{"compound": "Mg4AgBi2Sb3", "space_group": "Pm", "method": "PET-OMAD-S (machine-learned potential)", "G_VRH [GPa]": 12.13, "Young's modulus (Voigt–Reuss–Hill average) [GPa]": 32.96}
{"compound": "In3P2As", "space_group": "Imm2", "method": "GFN1-xTB (tight binding)", "mean atomic volume [Å³ per atom]": 27.0}
{"compound": "VZnKF6", "space_group": "Imma, No. 74", "method": "DFT-r2SCAN", "largest on-site spin moment [Bohr magnetons]": 1.860}
{"compound": "AlGa2Sb3", "space_group": "P3m1, No. 156", "method": "HSE06@PBE", "theoretical band gap [eV]": 1.07}
{"compound": "CuCsCl3", "space_group": "P63/mmc, No. 194", "system": "P = 1 GPa", "method": "DFT-PBE", "cell parameter a [Å]": 7.176, "cell length c [Å]": 5.959, "ρ [g/cm^3]": 3.785, "average nearest-neighbor distance [Å]": 2.675, "measured": "CuCsCl3 (α, P63/mmc) at ambient pressure: a = 7.229, c = 6.149 Å (single crystal, 470 K, X-ray diffraction)"}
{"compound": "cubic PbCsF3", "method": "DFT-PBEsol", "ρ [g/cm^3]": 5.936, "average nearest-neighbor distance [Å]": 2.603, "cell parameter a [Å]": 4.807, "average distance from the F site to its 2 nearest neighbors [Å]": 2.404, "measured": "density = 6 g/cm³, a = 4.803 Å (298 K, neutron powder diffraction)"}
{"compound": "LiF2H", "space_group": "R-3m, No. 166", "method": "GW (G0W0@PBE)", "theoretical E_g (direct) [eV]": 12.49}
{"compound": "ordered In0.5Al1.5O3", "space_group": "Cm, No. 8", "method": "SevenNet-l3i5 (machine-learned potential)", "remark": "without LO-TO splitting", "highest Γ-point phonon frequency [cm^-1]": 816}